{"compound": "Ca2ZrSnO6", "space_group": "I4/m", "method": "PBEsol0", "theoretical VBM–CBM gap [eV]": 6.3}
{"compound": "aluminium arsenide (AlAs)", "method": "PBE", "volume [Å³/atom]": 24, "lab value": "volume = 22.67 Å³/atom (diffraction)"}
{"compound": "WSSe", "space_group": "P-3m1", "system": "uniaxial [1-100] strain of -1.2%", "method": "PET-MAD-S 1.6+D3(BJ) (machine-learned potential)", "volume [Å³/atom]": 19}
{"compound": "CdGe2I6", "space_group": "P-3m1", "system": "biaxially strained by +3% in the (0001) plane", "method": "rev-vdW-DF2", "volume [Å³/atom]": 37}
{"compound": "ZrVSiGe", "space_group": "Pm", "method": "revPBE", "electronic density of states near the Fermi level (within about 0.2 eV) [states/eV per atom]": 0.676}
{"compound": "GeSiC2", "space_group": "P3m1", "system": "+2% biaxial strain in the (0001) plane", "method": "PET-OMat-S+D3(BJ) (machine-learned potential)", "volume [Å³/atom]": 11}
{"compound": "gamma-copper monobromide", "system": "biaxially strained by -1% in the (111) plane", "method": "HSEsol", "theoretical VBM–CBM gap [eV]": 2.0, "lab value": "unstrained CuBr (F-43m): band gap = 3.08 eV (direct)"}
{"compound": "ScVGaAs", "space_group": "Pmn21", "method": "PBEsol", "volume [Å³/atom]": 16}
{"compound": "GaAlPSb", "space_group": "R3m", "method": "r2SCAN", "remark": "doubtful: it includes the strain energy of another functional's geometry", "formation energy from the elements [eV/atom]": -0.4}
{"compound": "In2Ga2P3As", "space_group": "Pmm2", "method": "HSE06@PBE", "theoretical minimum vertical band gap [eV]": 1.332}
{"compound": "Pb3SnRu2O9", "space_group": "P4/mmm", "method": "vdW-DF-cx", "theoretical VBM–CBM gap [eV]": 0.0}
{"compound": "MgCdZn2Te4", "space_group": "Pm", "system": "biaxially strained by -2.25% in the (001) plane", "method": "PET-OMAD-S+D3(BJ) (machine-learned potential)", "total energy per atom referenced to zero strain [meV atom⁻¹]": 6.945, "⟨σ∥⟩ (tension positive) [GPa]": -1.635}
{"compound": "TaTi3Si4", "space_group": "Pmmm", "method": "PET-OMAD-S (machine-learned potential)", "B0 [GPa]": 142}
{"compound": "CsVOF3", "space_group": "Pbam", "method": "PBE+U", "formation energy from the elements [eV/atom]": -3.0}
{"compound": "Ta2Br", "space_group": "C2/m", "method": "PBEsol", "transverse elastic wave velocity in the polycrystal [km/s]": 2.124, "Debye temperature from elastic wave velocities [K]": 266.4}
{"compound": "yttrium orthoniobate (YNbO4)", "space_group": "P2_1/c", "method": "PET-OMAD-S (machine-learned potential)", "volume [Å³/atom]": 13, "lab value": "YNbO4 (C2/c): volume = 12.22 Å³/atom (diffraction)"}
{"compound": "Y3SbTe6", "system": "two-dimensional (2D) nanosheet", "method": "HSE06", "remark": "doubtful", "conduction band minimum below the vacuum level [eV]": 4.7}
{"compound": "InSbSe3", "space_group": "R3m", "system": "biaxially strained by +0.75% in the (0001) plane", "method": "MACE-MPA-0+D3(BJ) (machine-learned potential)", "lowest zone-centre optic mode frequency (negative when imaginary) [cm⁻¹]": 41.46}
{"compound": "CoCuSi4", "space_group": "R-3m", "system": "+4.5% biaxial strain in the (0001) plane", "method": "PBEsol", "electronic density of states near the Fermi level (within about 0.2 eV) [states/eV per atom]": 0.310, "total energy per atom referenced to zero strain [meV atom⁻¹]": 41.24, "⟨σ∥⟩ (tension positive) [GPa]": 10.60}
{"compound": "layered lithium cobaltate", "space_group": "R-3m", "system": "-1.5% equibiaxial strain in (11-20), other strain components zero", "method": "BLYP", "electron effective mass m* [m_0]": 1.55}
{"compound": "wurtzite beryllium monoxide", "system": "+2.4% equibiaxial strain in (10-10), other strain components zero", "method": "MACE-MPA-0 (machine-learned potential)", "lowest zone-centre optic mode frequency (negative when imaginary) [cm⁻¹]": 300.5}
{"compound": "PNbS4", "space_group": "I-4", "system": "-2% biaxial strain in the (001) plane", "method": "PBE", "remark": "without LO-TO splitting", "highest Γ-point phonon frequency [cm⁻¹]": 414}
{"compound": "hexagonal gadolinium(III) oxide", "system": "uniaxial [0001] strain of +0.8%", "method": "SevenNet-0+D3(BJ) (machine-learned potential)", "total energy per atom referenced to zero strain [meV atom⁻¹]": 0.308, "σ (uniaxial, tension positive) [GPa]": 0.891}
{"compound": "InGe2SbS5", "system": "sheet, +2.4% biaxial strain in its plane", "method": "HSE06@PBE", "theoretical minimum vertical band gap [eV]": 1.201}